{"compound": "HfZrSe2Te2", "space_group": "#10", "method": "PBE+D3(BJ)", "atomic volume [Å^3/atom]": 26.5}
{"compound": "barium germanide (Ba3Ge2)", "space_group": "#96", "method": "PET-MAD-S 1.6 (machine-learned potential)", "atomic volume [Å^3/atom]": 34.0}
{"compound": "TiO2-II", "space_group": "Pbcn", "method": "PBEsol", "atomic volume [Å^3/atom]": 10.2, "measured": "TiO2 (P42/mnm): volume 10.38 Å³/atom (diffraction)"}
{"compound": "TiNiGe2", "space_group": "Pmn21", "method": "PBEsol", "atomic volume [Å^3/atom]": 14.3}
{"compound": "α-quartz-type gallium orthoarsenate", "method": "PBEsol", "atomic volume [Å^3/atom]": 13.8, "measured": "volume 13.63 Å³/atom (293 K, diffraction)"}
{"compound": "hafnium chromium nitride (Hf2CrN3)", "space_group": "#69", "method": "PET-OMat-S (machine-learned potential)", "atomic volume [Å^3/atom]": 11.0}
{"compound": "rock-salt BaSe", "space_group": "Fm-3m", "method": "PBEsol", "atomic volume [Å^3/atom]": 35.1, "measured": "volume 35.94 Å³/atom (diffraction)"}
{"compound": "La-Sc compound La3Sc", "space_group": "#194", "method": "PET-OMat-S (machine-learned potential)", "atomic volume [Å^3/atom]": 34.4}
{"compound": "alpha-NiS", "space_group": "P63/mmc", "method": "MACE-MPA-0 (machine-learned potential)", "atomic volume [Å^3/atom]": 13.5, "measured": "volume 13.71 Å³/atom (300 K, diffraction)"}
{"compound": "Mg4SSeTe2", "space_group": "#25", "method": "PBEsol", "remark": "doubtful", "atomic volume [Å^3/atom]": 28.5}
{"compound": "SnSiGe2O8", "space_group": "Imm2", "method": "TPSS", "atomic volume [Å^3/atom]": 9.9}
{"compound": "tetragonal strontium titanium oxide", "method": "PBE+U", "atomic volume [Å^3/atom]": 12.4, "measured": "volume 11.84 Å³/atom (diffraction)"}
{"compound": "InAl2P3", "space_group": "Imm2", "method": "PET-OMAD-S (machine-learned potential)", "atomic volume [Å^3/atom]": 21.9}
{"compound": "SnGeSi2O8", "space_group": "#1", "method": "PBEsol", "atomic volume [Å^3/atom]": 15.4}
{"compound": "CsCl-type VMn", "method": "PET-OMAD-S (machine-learned potential)", "atomic volume [Å^3/atom]": 11.4, "measured": "volume 12.19 Å³/atom (diffraction)"}
{"compound": "hafnium titanium nitride (Hf2TiN3)", "space_group": "#139", "method": "PBE", "atomic volume [Å^3/atom]": 11.1}
{"compound": "Ni3Sn2S2", "space_group": "R-3m", "method": "SevenNet-0 (machine-learned potential)", "atomic volume [Å^3/atom]": 16.7, "measured": "volume 16.25 Å³/atom (diffraction)"}
{"compound": "Pb2SSe", "space_group": "#166", "method": "SevenNet-0 (machine-learned potential)", "atomic volume [Å^3/atom]": 28.6}
{"compound": "cubic aluminum arsenide", "method": "revPBE+D3(BJ)", "atomic volume [Å^3/atom]": 22.4, "measured": "volume 22.67 Å³/atom (diffraction)"}
{"compound": "aluminum antimonide (AlSb)", "space_group": "#216", "method": "PET-OMat-S (machine-learned potential)", "atomic volume [Å^3/atom]": 30.2, "measured": "volume 28.86 Å³/atom (diffraction)"}
{"compound": "Ag4Zn2Si2S7O", "space_group": "#1", "method": "MACE-MPA-0+D3(BJ) (machine-learned potential)", "atomic volume [Å^3/atom]": 19.4}
{"compound": "Mn3In", "space_group": "P-6m2", "method": "PBEsol", "remark": "doubtful", "atomic volume [Å^3/atom]": 13.9}
{"compound": "barium strontium hafnium oxide (BaSrHf2O6)", "space_group": "#65", "method": "SevenNet-l3i5 (machine-learned potential)", "atomic volume [Å^3/atom]": 14.5}
{"compound": "Fe5Ni3B4", "space_group": "Pm", "method": "SevenNet-l3i5 (machine-learned potential)", "atomic volume [Å^3/atom]": 8.9}